Simulation summary

According to DFT (PBEsol), RbAu in Pm-3m, #221 has a cell length a of 4.038 Å, a mass density of 7.122 g/cm^3 and a ⟨dNN⟩ of 3.497 Å. Experiment gives it a = 4.107 Å (diffraction) and a density of 6.78 g/cm³ (CsCl type).
According to WC, Mg2CdZnO4 in R3m (at 3 GPa) has a computed band gap of 1.6 eV.
According to PBE+D3(BJ), an ultrathin sheet of V4SSeTe6 has a magnetic moment per atom of 0.2 μB/atom.
At the MACE-MPA-0 (machine-learned potential) level, ZrNb3O8 in Pmmm, #47 shows a volume of 13 Å^3/atom.